When GaRhTi6 (space group No. 53) (pH: 2) is calculated with a Pourbaix diagram (r2SCAN, with tabulated energies of ions and oxides), the thermodynamic driving force for aqueous decomposition at pH 2 and a potential of 0.5 V is 4.70 eV per atom, the fraction of non-O, non-H atoms dissolved or released as gas at pH 2 and 0.5 V is 12 % and the volume of oxygen-bearing solid decomposition products relative to the original volume at 0.5 V and pH 2 is 1.5.